Calculations on In₅AlBi₆ intermetallic (P-4m2) with PBE+D3(BJ) (remark: doubtful) yield a N(E) within ~0.4 eV of EF of 0.249 states/eV per atom.
With LDA (VWN), we obtain for NbMoCo₆ intermetallic (P-6m2) (under uniaxial strain of -0.75% in the [0001] direction) (remark: doubtful) a net magnetization of 0.00 μB/atom.
Calculations on Zr₂Fe intermetallic (I4/mcm) with SCAN yield a N(E) within ~0.2 eV of EF of 0.843 states/eV per atom.
Calculations on InGaSeTe (R3m) with SevenNet-0+D3(BJ) (machine-learned potential) yield a cell volume per atom of 29.3 Å^3/atom.
With MACE-MPA-0 (machine-learned potential), we obtain for Mn₆IrNi intermetallic (P-6m2) (remark: without LO-TO splitting) a highest phonon wavenumber at q = 0 (without LO–TO splitting) of 229 cm^-1.
Calculations on T2-B₂Mo₅Si (at p = 5 GPa) with GGA-PBEsol yield a N(E) within ~0.4 eV of EF of 0.610 states/eV per atom.
With GGA-PBEsol, we obtain for YGaAlN3 (C2/m) a ρ of 5.730 g/cm3, a mean nearest-neighbor separation of 2.072 Å, an a-axis length of 14.48 Å, a cell length b of 3.110 Å, a c-axis lattice parameter of 6.093 Å and a conventional-cell β of 106.0 degrees.
With PBE+D3(BJ), we obtain for cubic cesium tin bromide (under uniaxial strain of -2% in the [110] direction) an electron effective mass of 0.10 m_e.
With PW91, we obtain for BiSScTe₂ (R3m) an electron effective mass of 0.67 m_e.
Calculations on AuITe₂ (Pmma) with WC yield a cell volume per atom of 30.2 Å^3/atom. In experiments on AuITe2 (Pmma), the volume is 30.24 Å³/atom (diffraction).
Calculations on a two-dimensional crystal of Mo₂SSe₃ with GGA-PBEsol (remark: doubtful) yield an IP of 5.33 eV.
Calculations on Li₃Ta₂NbO₉ (lithium tantalum niobium oxide) (P-3m1) with SevenNet-l3i5 (machine-learned potential) yield a cell volume per atom of 12.6 Å^3/atom.
With GGA-PBEsol, we obtain for GeSi₂Sn (P-4m2) (under uniaxial strain of -1% in the [001] direction) a lowest q = 0 optical phonon frequency ν_opt (minus sign if imaginary) of 69.82 cm^-1.
With GFN1-xTB (tight binding), we obtain for B₄GaP₅ (Cm) a cell volume per atom of 13.8 Å^3/atom.
Calculations on In₂GaSe₃ (indium gallium selenide) (C2/m) ((001) plane strained biaxially by -4.5%) with PET-OMat-S+D3(BJ) (machine-learned potential) yield a total energy per atom referenced to zero strain of 18.81 meV per atom and a mean in-plane stress σ∥ (positive = tensile) of -2.719 GPa.
Calculations on TiMoS4 (P-6m2) with rev-vdW-DF2 (remark: doubtful: the average over energy may be far from the value at the Fermi level itself, and can even change the other way) yield a N(E) within ~0.2 eV of EF of 0.204 states/eV per atom.
Calculations on AsAu₂O₈P (C2) with GGA-PBEsol yield an electron effective mass of 3.05 m_e.
With PET-OMat-S (machine-learned potential), we obtain for hafnium diselenide (I-42d) a bulk elastic modulus of 7 GPa.
Calculations on rubidium hexafluoromanganate(IV) (Fm-3m) ((111) plane strained biaxially by +1.6%) with optB88-vdW+U yield a net magnetization of 0.33 μB/atom.
With AM05, we obtain for AlAsGaSb (P3m1) a cell volume per atom of 26.1 Å^3/atom.
With MACE-MPA-0 (machine-learned potential), we obtain for Ge₃Mo₁₀Si₃ (Fmm2) (remark: without LO-TO splitting) a highest phonon wavenumber at q = 0 (without LO–TO splitting) of 387 cm^-1.
Calculations on wurtzite GaP (P63mc) with GW (G0W0 from PBE) yield a calculated minimum vertical band gap of 2.170 eV. In the lab, GaP (P63mc) shows a band gap of 2.19 eV (nanostructure, film, 10 K, photoluminescence excitation).
Calculations on MoOS (Cmmm) with GGA-PBEsol yield a N(E) within ~0.2 eV of EF of 0.451 states/eV per atom.
With LDA, we obtain for potassium niobate (P4mm) ((001) plane strained biaxially by +0.75%) an a-axis length of 3.977 Å, a c-axis lattice parameter of 3.970 Å, a ρ of 4.761 g/cm3, a mean nearest-neighbor separation of 2.107 Å, a shortest center-to-vertex distance in the Nb coordination polyhedron of 1.893 Å and a maximum first-shell Nb–neighbour separation r_max of 2.077 Å. As measured, unstrained KNbO3 (orthorhombic, Amm2) has a density of 4.621 g/cm³ (single crystal). As measured, unstrained KNbO3 (tetragonal perovskite, P4mm) has a = 3.997 Å.